First-principles data

r²SCAN gives the (100) face of monoclinic BaHg$_{2}$Sn$_{2}$ [#12] a work function of 3.1 eV. r²SCAN gives skutterudite IrP3 [Im-3] a volumetric mass density of 7.28 g/cm3, a formation energy with respect to competing phases of -125 meV atom⁻¹ and an E$_{coh}$ of 5.07 eV/atom. In the lab, IrP3 (Im-3) shows a density of 7.36 g/cm³ (skutterudite, 298 K, X-ray density). r²SCAN predicts that orthorhombic LuMnSi [#62] has a cell volume per atom of 18 A^3/atom. When it is measured, the volume is 17.65 Å³/atom (diffraction). PBEsol predicts that tetragonal ScHfTi$_{2}$Sb$_{2}$ [#107] has a cell volume per atom of 20 A^3/atom.